| compound | symmetry | case | expt. | functional | remark | result |
|---|---|---|---|---|---|---|
| calcite-type CdCO3 | - | - | volume 11.39 Å³/atom (diffraction) | PET-OMat-S (machine-learned potential) | - | mean atomic volume 12 A^3/atom |
| InAlSb2 | P-4m2 | neutral In-on-Al antisite, 32-atom cell | - | B3LYP | - | theoretical largest energy gap near the Fermi level 1.879 eV; theoretical energy gap between occupied and unoccupied states 1.879 eV |
| GeSc2S4 | No. 119 | (100) face, 5.2 Å slab | - | LDA | - | surface formation energy 0.4 J/m^2 |
| CaLaCd2 | Fm-3m | (110) surface, 8.1 Å film | - | PBE | doubtful: it includes the strain energy of another functional's geometry | surface formation energy 0.7 J/m^2 |
| ordered Mg0.2Hg0.8S | No. 119 | - | - | PBEsol | - | unit cell dimension a 4.147 angstrom; c 28.92 angstrom; mass per unit volume 6.589 g cm⁻³; mean NN distance 2.519 angstrom; smallest interatomic separation 2.452 angstrom |
| CoNiB2 | C2/m | - | - | PBEsol | - | mean density of states in a window of roughly ±0.4 eV centred on E_F 0.446 states/eV per atom |
| ordered RbCl0.5I0.5 | No. 123 | - | - | PET-OMat-S+D3(BJ) (machine-learned potential) | - | c44 4.04 GPa; polycrystalline Poisson's ratio ν (Hill average) 0.292; longitudinal wave velocity of the polycrystalline aggregate 2.605 km/s; v_t (polycrystal) 1.411 km/s; θ_D from elastic constants 141.8 K |
| GeSb2S2Te2 | R3m | sheet, 1 layer | - | HSE06 | doubtful | IP 6.4 eV |
| cubic ZnSe | - | neutral Li_i center, 32-atom cell, Se-rich growth conditions | - | PBE+D3(BJ) | - | defect formation enthalpy ΔH_f 0.5 eV |
| Co | - | (0001) film, about 14 Å thick, with Rh for the outermost Co | - | PBE | - | mean NN distance 2.483 angstrom; distance between the outermost atomic planes 12.34 angstrom; d_NN between a substituted site and the rest of the film 2.574 angstrom |
| Ga2InPAs2 | No. 156 | Pb_In center, site fraction 1/4 | - | r²SCAN | - | substitutional energy 1.6 eV |
| orthorhombic WTe2 | - | atomically thin sheet, 2 ML | - | PW91 | - | mean density of states in a window of roughly ±0.2 eV centred on E_F 0.186 states/eV per atom |